Computed values

In2O3 (space group C2/m)
functional: PET-MAD-S 1.6+D3(BJ) (machine-learned potential)
volume: 12.1 Å^3/atom
expt.: In2O3 (R-3c): volume 12.61 Å³/atom (diffraction)